Computed values

[r²SCAN] Hg2Ir (space group No. 123): volume = 21.7 Å³/atom
[GGA-PBEsol] Al (space group No. 225), (111)-plane biaxial strain: +0.8%: volume = 16.3 Å³/atom; vs measured: unstrained Al (Fm-3m): volume = 16.41 Å³/atom (diffraction)
[PET-OMat-S (machine-learned potential)] SnGe (space group No. 164): volume = 30.4 Å³/atom
[r²SCAN] AlB2N2P (space group No. 156), (0001)-plane biaxial strain: +0.75%: volume = 9.7 Å³/atom
[GGA-PBEsol] Si3GeO8 (space group No. 71): volume = 8.2 Å³/atom
[MS2] rock-salt MgS (space group Fm-3m), -1% biaxial strain in the (001) plane: volume = 17.2 Å³/atom; vs measured: unstrained MgS (Fm-3m): volume = 17.61 Å³/atom (diffraction)
[GGA-PBEsol] layered hexagonal MoMgN2, 16 GPa: volume = 9.1 Å³/atom; vs measured: MoMgN2 (P63/mmc) at ambient pressure: volume = 9.68 Å³/atom (298 K, diffraction)
[r2SCAN+D3(BJ)] zinc-blende GaAs, (001)-plane biaxial strain: -2%: volume = 22.1 Å³/atom; vs measured: unstrained GaAs (F-43m): volume = 22.59 Å³/atom (diffraction)
[GGA-PBEsol] ScIn3N4 (space group Pm-3m): volume = 12.3 Å³/atom
[SevenNet-l3i5 (machine-learned potential)] B1 CaS: volume = 23.4 Å³/atom; vs measured: volume = 23.03 Å³/atom (diffraction)
[GGA-PBEsol] BN (space group F-43m), +1% biaxial strain in the (110) plane: volume = 6.0 Å³/atom; vs measured: unstrained BN (F-43m): volume = 5.91 Å³/atom (diffraction)
[GGA-PBEsol] Al2GaInN4 (space group No. 121): volume = 11.8 Å³/atom
[GGA-PBEsol] zinc-blende ZnO: volume = 11.8 Å³/atom; vs measured: ZnO (P63mc): volume = 11.90 Å³/atom (298 K, diffraction)
[r²SCAN] rock-salt HfC: volume = 12.5 Å³/atom
[LDA] Ga2AlP2N (space group I-4m2): volume = 16.8 Å³/atom
[PET-OMAD-S (machine-learned potential)] Y3Li2NaS6 (space group No. 12): volume = 20.5 Å³/atom
[LDA] fcc Ir: volume = 13.8 Å³/atom; vs measured: volume = 14.15 Å³/atom (diffraction)
[r²SCAN] WNbCN (space group No. 156): volume = 10.7 Å³/atom
[GGA-PBEsol] ZnNaSb (space group No. 129), 1 GPa: volume = 23.2 Å³/atom; vs measured: ZnNaSb (P4/nmm) at ambient pressure: volume = 24.61 Å³/atom (diffraction)
[GGA-PBE] B2 RuSc: volume = 16.5 Å³/atom; vs measured: volume = 16.43 Å³/atom (diffraction)
[GGA-PBEsol] B2 RhY: volume = 19.3 Å³/atom; vs measured: volume = 19.77 Å³/atom (diffraction)
[GGA-PBEsol] MgGeN2 (space group P3m1), +0.75% biaxial strain in the (0001) plane: volume = 12.1 Å³/atom
[r²SCAN] hexagonal ReB2 (space group No. 194), +0.5% [0001] uniaxial strain: volume = 9.1 Å³/atom; vs measured: unstrained ReB2 (P63/mmc): volume = 9.08 Å³/atom (diffraction)
[optB86b-vdW] Sn2AgPd (space group No. 164): volume = 21.5 Å³/atom